Simulation summary

| Crystal | Space group | Case | Method | Remark | Result | expt. |
|---|---|---|---|---|---|---|
| V$_{2}$GaO$_{6}$ | C2/m | - | HSE06 | - | maximum local spin moment 0.565 μB | - |
| MgCu$_{2}$Cl$_{6}$ | C2/m | - | rVV10 | - | maximum local spin moment 0.525 μB | - |
| MoGaOF$_{2}$ | P4/mmm | - | LDA+SOC | doubtful | maximum local spin moment 0.001 μB | - |
| La$_{2}$NiPtO$_{6}$ | C2/m | all spins aligned parallel | PBEsol+U | - | maximum local spin moment 1.697 μB | - |
| KNiAu3C6N6 | P312 | - | r2SCAN+rVV10 | - | maximum local spin moment 1.674 μB | - |
| Mn$_{2}$S$_{3}$ | R-3c | at a pressure of 4.5 GPa | HSE06 | - | maximum local spin moment 3.335 μB | - |
| MgNiO$_{2}$ | Pmmm | - | HLE16 | - | maximum local spin moment 1.313 μB | - |
| AcCuF$_{6}$ | R-3m | - | r2SCANh | not the ground state | maximum local spin moment 1.214 μB | - |
| Cr$_{2}$OSBr$_{2}$ | Pmmn | at a pressure of 1 GPa | vdW-DF-cx | - | maximum local spin moment 3.084 μB | - |
| FeSbO4 | I41md | +2.4% biaxial strain in the (001) plane | r2SCAN | doubtful: the result may have an error that comes from the set-up or the analysis | maximum local spin moment 4.021 μB | - |
| CmCl$_{3}$ | P6$_{3}$/m | shear strain of +3.6% between the [11-20] and [1-100] directions | r2SCAN | - | maximum local spin moment 6.773 μB; total energy per atom referenced to zero strain 1.713 meV atom⁻¹; τ 0.604 GPa | - |
| SnB$_{2}$MoO$_{6}$ | R-3 | - | HSE06 | - | maximum local spin moment 1.717 μB | - |
| VMoO5 | P4/n | - | r2SCAN | - | maximum local spin moment 0.967 μB | ordered moment = 0.41 μB (for V, 2 K, neutron powder diffraction) |
| Y$_{5}$Mo$_{2}$O$_{12}$ | C2/m | -1.5% axial strain in the [100] direction | r2SCAN | - | maximum local spin moment 0.331 μB; total energy per atom referenced to zero strain 2.288 meV atom⁻¹; σ$_{uniaxial}$ (tensile > 0) -3.522 GPa | - |
| Y6IrO12 | R-3 | - | PBEsol | - | maximum local spin moment 1.545 μB | - |
| MgMnF6 | P312 | - | MN12-SX | - | maximum local spin moment 3.014 μB | - |